| formula | symmetry | case | method | computed minimum direct band gap [eV] | lab value |
|---|---|---|---|---|---|
| ordered GeS0.5Se0.5 | Pmn21 | - | HSE06@PBE | 1.598 | GeS0.5Se0.5 (alloy, Pnma): smallest direct gap 1.38 eV (polarised absorption and photoreflectance) |
| Cl | Cmce | at 3 GPa | HLE16 | 2.951 | - |
| ordered Mg0.25Hg0.25Zn0.5Te | R3m | - | PBE0 | 1.953 | - |
| Al3K2 | I4/mmm | on the lattice of K2In3 | evGW0@r²SCAN | 0.771 | - |
| KMg2F5 | Immm | - | hybrid DFT (HSE06) | 8.857 | - |
| Bi2O7Si2 | C2/m | - | evGW0@r²SCAN | 4.071 | - |
| ClTeY | - | isolated sheet, on the lattice of BiTeCl | hybrid DFT (HSE06) | 3.334 | - |
| AsBeNa | P63/mmc | +2% biaxial strain in the (10-10) plane | mBJ | 2.504 | - |